face-centered cubic Ru by CHGNet 0.3.0 (machine-learned potential) => shear modulus (Hill average) 43.86 GPa, Young's modulus (Hill average) 125.1 GPa, elastic constant C11 303.6 GPa, elastic constant C12 273.8 GPa, elastic constant C44 86.95 GPa, Poisson's ratio (Hill average) 0.426; vs experiment: Ru (P63/mmc): shear modulus 172 GPa, Young's modulus 414 GPa (annealed); Ru (hcp, P63/mmc): Poisson's ratio 0.25
orthorhombic SnSi2 [Imma], using the GeSi2 cell parameters by GFN1-xTB (tight binding) => shear modulus (Hill average) 21.03 GPa, Young's modulus (Hill average) 59.55 GPa
rhombohedral Bi3SbS6 [R3m] by SevenNet-0+D3(BJ) (machine-learned potential) => shear modulus (Hill average) 14.55 GPa, Young's modulus (Hill average) 38.59 GPa, elastic constant C11 68.99 GPa, elastic constant C12 31.78 GPa, elastic constant C13 24.98 GPa, elastic constant C33 43.55 GPa
KO3Cl phase II by r²SCAN => shear modulus (Hill average) 11.78 GPa, Young's modulus (Hill average) 29.35 GPa, elastic constant C11 45.53 GPa, elastic constant C12 14.10 GPa, elastic constant C13 15.13 GPa
In2TaNb3Ge4Sb2 [I4mm] by SevenNet-l3i5 (machine-learned potential) => shear modulus (Hill average) 39.48 GPa, Young's modulus (Hill average) 107.1 GPa, elastic constant C11 250.7 GPa, elastic constant C12 82.58 GPa, elastic constant C13 85.14 GPa, elastic constant C33 148.9 GPa
rock-salt TaC by PET-OMAD-S (machine-learned potential) => shear modulus (Hill average) 156.3 GPa, Young's modulus (Hill average) 400.9 GPa, elastic constant C11 663.2 GPa, elastic constant C12 129.3 GPa, elastic constant C44 107.5 GPa; vs experiment: shear modulus 221 GPa, Young's modulus 550 GPa, C11 550 GPa (B1, single crystal, neutron data), C12 150 GPa (B1, single crystal, neutron data), C44 153 GPa (B1, single crystal, ultrasonics)
W4Ag [I4/m] by PET-OMAD-S (machine-learned potential) => shear modulus (Hill average) 80.62 GPa, Young's modulus (Hill average) 218.8 GPa, elastic constant C11 342.1 GPa, elastic constant C12 177.7 GPa, elastic constant C13 224.3 GPa, elastic constant C33 374.5 GPa
trigonal AuYTe2 [P3m1] by PET-OMat-S (machine-learned potential) (remark: doubtful: it relaxed to a cell whose proportions differ from the given one's by over 8%) => shear modulus (Hill average) 6.30 GPa, Young's modulus (Hill average) 16.82 GPa, elastic constant C11 45.35 GPa, elastic constant C12 25.19 GPa, elastic constant C13 7.14 GPa, elastic constant C33 15.22 GPa
trigonal Sc2InN3 [P-3m1] by GGA-PBEsol => shear modulus (Hill average) 124.6 GPa, Young's modulus (Hill average) 310.1 GPa, elastic constant C11 400.6 GPa, elastic constant C12 112.6 GPa, elastic constant C13 102.4 GPa
Ti4Ga2CN [P-3m1] by SevenNet-0 (machine-learned potential) => shear modulus (Hill average) 62.40 GPa, Young's modulus (Hill average) 164.4 GPa, elastic constant C11 238.6 GPa, elastic constant C12 110.0 GPa, elastic constant C13 105.7 GPa, elastic constant C33 230.2 GPa
orthorhombic In2GaSb3 [Imm2] by r²SCAN => shear modulus (Hill average) 25.13 GPa, Young's modulus (Hill average) 63.71 GPa, Poisson's ratio (Hill average) 0.267, Vickers hardness (empirical estimate) 3.795 GPa, longitudinal speed of sound in a polycrystal 3.767 km/s, transverse speed of sound in a polycrystal 2.123 km/s
hexagonal WSi2 [P6222] by r²SCAN => shear modulus (Hill average) 166.0 GPa, Young's modulus (Hill average) 403.9 GPa, elastic constant C11 465.9 GPa, elastic constant C12 82.57 GPa, elastic constant C13 149.4 GPa, elastic constant C33 448.4 GPa; vs experiment: WSi2 (I4/mmm): shear modulus 204 GPa; WSi2 (tetragonal, I4/mmm): Young's modulus 438 GPa